DFT results

Task: estimate the GGA-PBEsol result for CsAuS3 in #11.
Answer: ΔHf -0.5 eV per atom

Q: What does GGA-PBE give for ZrVNi in #63?
A: The ΔHf is -0.2 eV per atom.

Q: What does r²SCAN give for LuYO3 in R3c?
A: The ΔHf is -3.8 eV per atom.

Q: What does r²SCAN give for PbPoS3 in Pnma?
A: The ΔHf is -0.3 eV per atom.

Experimentally, Tl2Hg3Te4 (C2/c) has a volume of 31.42 Å³/atom (293 K, diffraction).
Task: estimate the r2SCAN+rVV10 result for Tl2Hg3Te4 in #15.
Answer: mean atomic volume 32 Å³/atom

Task: estimate the GGA-PBE result for Rb2ReN3 in #63.
Answer: density ρ 4.79 g/cm^3 and cohesive energy per atom 4.50 eV per atom

Task: estimate the HSE result for inverse spinel nickel cobaltite in #74.
Answer: mean atomic volume 10 Å³/atom

Q: What does r²SCAN give for Ru6IrB3 in P63mc?
A: The density ρ is 12.09 g/cm^3, the decomposition energy (negative if stable) is 101 meV atom⁻¹, the cohesive energy per atom is 6.48 eV per atom and the Fermi-level density of states is 0.73 per eV per atom.